Calculations on the (100) facet of ordered AgAlS<sub>0.5</sub>Se<sub>1.5</sub> (space group C2, #5) (slab thickness = 16.3 Å) with DFT-HSE06 yield a computed smallest direct gap of 2.536 eV.
In the lab, W0.4Mo0.6S2 (alloy, P63/mmc) shows an optical gap of 1.83 eV (film, 5.2 nm, A exciton peak in optical transmission). Calculations on ordered W<sub>0.4</sub>Mo<sub>0.6</sub>S<sub>2</sub> (space group Cm, #8) with r2SCAN+rVV10 yield a computed smallest direct gap of 1.566 eV.
Calculations on the (101) facet of Y<sub>2</sub>Sc<sub>4</sub>Sn<sub>3</sub>O<sub>2</sub> (space group I4/mmm, #139) (slab thickness = 8.5 Å) with optB88-vdW (remark: doubtful: the gap is so narrow that the bands may be crossed or inverted) yield a computed smallest direct gap of 0.087 eV.
With HISS, we obtain for a sheet of SbSeCl (space group C2/m, #12) (4 ML) a computed smallest direct gap of 1.983 eV and a reciprocal of the direction-averaged inverse hole effective mass of 0.550 m0.